First-principles data

PBEsol predicts that WVSi4 [Cmmm] has a DOS within ~0.2 eV of E_F of 0.327 states/eV per atom.
PBE+D3(BJ) gives BiSb5Te9 [Cm] a cell length a of 22.31 Å, a unit-cell parameter b of 4.290 Å, a lattice parameter c of 11.14 Å, a mass density of 6.835 g/cc, an avg. NN distance r_NN of 3.035 Å and a β (conventional cell) of 116.4 °.
r²SCAN predicts that Mo2Ni [Fm-3m] has a cell volume per atom of 15.6 Å3/atom.
PET-MAD-S 1.6+D3(BJ) (machine-learned potential) gives InB7N8 [Cmm2] an enthalpy of formation of -0.87 eV per atom.
PBEsol gives B3 BeTe a K_0 of 61 GPa. In the lab, it shows a bulk modulus of 66.8 GPa (zinc blende (B3), powder, 300 K).
PET-OMat-S+D3(BJ) (machine-learned potential) predicts that WSTe [P-6m2] (uniaxially strained by +2% along [1-100]) has a cell volume per atom of 20.9 Å3/atom.
HSE06 gives tetragonal TiBaO3 (at p = 4 GPa) a calculated VBM–CBM gap of 3.34 eV. Experimentally, TiBaO3 (P4mm) at ambient pressure has a band gap of 3.4 eV.
PBEsol+SOC gives ScY [P-6m2] ((0001) biaxial strain, ε = -1.2%) a calculated VBM–CBM gap of 0.00 eV.
LDA gives RuHfBa2O6 [P4/mmm] ((001) biaxial strain, ε = +0.8%) (remark: not the ground state) a net magnetization of 0.00 μ_B/atom.
PBE gives Al3B4N6P [Imm2] ((100) biaxial strain, ε = +2%) a cell volume per atom of 8.9 Å3/atom.
PBEsol predicts that PaNa3F8 [I4/mmm] (uniaxially strained by -1.2% along [001]) has a cell volume per atom of 13.4 Å3/atom. Experimentally, unstrained PaNa3F8 (I4/mmm) has a volume of 13.38 Å³/atom (100 K, diffraction).
PBEsol gives NaAg4Bi2 [R-3m] a DOS within ~0.2 eV of E_F of 0.283 states/eV per atom.
PBEsol predicts that ZnMgSSe [P3m1] (lattice fixed to that of CdZnSSe) has a calculated E_g^dir of 1.562 eV.
PET-OMat-S (machine-learned potential) predicts that AlGa3 [I4/mmm] (at p = 8 GPa) has a cell volume per atom of 16.2 Å3/atom.
LDA gives Ga2CuAuO4 [P-6m2] (at p = 9 GPa) a calculated E_g^dir of 1.779 eV.
PBE predicts that Pb2MgSSe2 [Immm] (+2% biaxial strain in the (010) plane) has a calculated E_g^dir of 1.087 eV.
PBE predicts that NbNi3Li2O8 [P63mc] ((0001) biaxial strain, ε = -3%) has a cell volume per atom of 9.7 Å3/atom.
LDA gives zincblende ZnSe a K_0 of 72 GPa. In the lab, ZnSe (F-43m) shows a bulk modulus of 59.5 GPa (cubic, single crystal, 298 K, from single-crystal elastic constants at constant E).
PET-OMat-S (machine-learned potential) gives TiCoNiAl [P4mm] (remark: without LO-TO splitting) a highest phonon wavenumber at q = 0 (without LO–TO splitting) of 363 cm⁻¹.
HSE06@PBE predicts that MoSeTe [P3m1] has a calculated VBM–CBM gap of 0.63 eV.
PBEsol predicts that TiSiO4 [F-43m] (remark: doubtful) has a m_h* (harmonic average over directions) of 1.634 m0.
RPBE gives niningerite (MgS) (ε = -1.5% along [001], all other strain components zero) a total energy per atom referenced to zero strain of 2.031 meV/atom and a σ_uniaxial (tensile > 0) of -2.143 GPa.
r²SCAN predicts that Hf3ZrNb2N6 [P3m1] (-1.2% biaxial strain in the (0001) plane) has a cell length a of 3.138 Å, a lattice parameter c of 15.77 Å, a mass density of 11.07 g/cc, an avg. NN distance r_NN of 2.222 Å, a minimum first-shell distance around Hf of 2.196 Å and a first-shell Hf bond distance (max.) of 2.259 Å.
r²SCAN gives cubic double perovskite MoMnSr2O6 [Fm-3m] a net magnetization of 0.40 μ_B/atom.
PBE gives orthorhombic NiGe (uniaxially strained by -1.6% along [100]) a DOS within ~0.2 eV of E_F of 0.333 states/eV per atom, a total energy per atom referenced to zero strain of 1.696 meV/atom and a σ_uniaxial (tensile > 0) of -2.210 GPa.
PBE predicts that Cu3VSe2S2 [Cmm2] (-1.2% biaxial strain in the (010) plane) (remark: doubtful) has an effective mass of electrons of 1.55 m0.
PBE gives γ-Si3N4 [Fd-3m] (at p = 8 GPa) an effective mass of electrons of 0.39 m0. Experiment gives Si3N4 (amorphous) an electron mass of 0.5 m_e (film, approximate value).
PBE+D3(BJ) gives romarchite (SnO) ((001) biaxial strain, ε = -1.6%) a cell length a of 3.776 Å, a lattice parameter c of 4.795 Å, a mass density of 6.542 g/cc, an avg. NN distance r_NN of 2.228 Å, a minimum first-shell distance around O of 2.228 Å and a first-shell O bond distance (max.) of 2.228 Å. Experiment gives unstrained SnO (P4/nmm) a density of 6.53 g/cm³ (specific gravity). Experiment gives unstrained SnO (tetragonal, P4/nmm) a = 3.802, c = 4.836 Å.
r²SCAN+rVV10 gives Re2SSeTe2 [P3m1] (remark: doubtful: it includes the strain energy of another functional's geometry) an enthalpy of formation of 0.00 eV per atom.
PBEsol gives WIrO5 [I4mm] a cell length a of 5.255 Å, a lattice parameter c of 8.658 Å, a mass density of 6.334 g/cc and an avg. NN distance r_NN of 1.852 Å.
MACE-MPA-0 (machine-learned potential) predicts that TiSi [Cmmm] (optimized from a Cmmm geometry) has a cell volume per atom of 14.4 Å3/atom.
rev-vdW-DF2 predicts that TiSSe [P-3m1] (at 2 GPa) has a cell length a of 3.413 Å, a lattice parameter c of 11.35 Å, a mass density of 4.610 g/cc, an avg. NN distance r_NN of 2.476 Å and a mean distance d_avg of the 6 nearest atoms from the Ti site of 2.476 Å.